Compound; Space group; System; Theory; Remark; Result; experimental value
ordered PbS₀.₄Se₀.₆; No. 12; -; PBEsol; -; "theoretical E_LUMO − E_HOMO 0.171 eV; theoretical widest DOS gap near the Fermi level EF 0.293 eV"; -
Heusler CuAuZn₂; No. 225; -; r²SCAN+D3(BJ); -; DOS near EF (about ±0.4 eV) 0.235 states/eV per atom; -
Al₂NP; No. 160; -; PET-OMat-S+D3(BJ) (machine-learned potential); -; minimum optical phonon frequency ω_min at the Γ point (imaginary modes negative) 159.3 cm^-1; -
BP; No. 194; neutral boron-site vacancy (VB), 48-atom simulation cell, P-rich chemical potentials; LAK; doubtful: it includes the strain energy of another functional's geometry; ΔEf 4.37 eV; -
AlAs; -; neutral aluminum self-interstitial (Alᵢ), supercell of 54 atoms; r²SCAN0; -; "theoretical widest DOS gap near the Fermi level EF 1.106 eV; theoretical E_LUMO − E_HOMO 0.844 eV; maximum spin magnetic moment on a single atom 0.026 μB"; undoped AlAs (F-43m): band gap 2.16 eV
InSbTe₃; -; substitutional chlorine on the tellurium site (ClTe) (next to 3 In and 3 Sb) in a sheet, site fraction 1/12; r2SCAN; doubtful: it includes the strain energy of another functional's geometry; substitution energy -0.99 eV; -
NiCu₄Al₅; No. 8; -; MACE-MPA-0 (machine-learned potential); without LO-TO splitting; maximum zone-center phonon frequency (no LO-TO splitting) 378 cm^-1; -
AlN; -; thin (110)-oriented layer, ca. 11 Å thick; r2SCAN; -; VBM depth below vacuum 5.80 eV; -
C49 TiSi2; Cmcm; (001) surface, 3.6 Å film; LDA; -; DOS near EF (about ±0.2 eV) 0.696 states/eV per atom; -
Zr₃GeO₈; No. 121; neutral oxygen-site vacancy (VO) (4-fold site), 24-atom supercell, referenced to the pure elements; revPBE; -; ΔEf 3.35 eV; -
Ge3Sn; P-3m1; (10-10) surface, 7.2 Å film, hydrogen-capped; HSE06; -; theoretical min. direct gap 1.328 eV; -
ordered Mg₂Si₀.₅Ge₀.₅ (101) surface; No. 123; 3.6 Å slab; LDA; -; "mean NN distance 2.673 Å; z_max − z_min of the slab's atomic positions 1.540 Å; shortest interatomic distance 2.671 Å"; -
L10-ordered MnGa (110) surface; -; 5.6 Å slab; LDA; -; surface formation energy 1.92 J/m2; -
LiNbSO; No. 25; neutral sulfur-site vacancy (VS), supercell of 32 atoms; PBE; -; DOS near EF (about ±0.4 eV) 0.208 states/eV per atom; -
WMoGeSi3; Amm2; (010) surface, 9.1 Å film; PBEsol; -; surface formation energy 2.33 J/m2; -
In₂AlP₂As; No. 156; -; HSEsol; -; theoretical E_gap 1.19 eV; -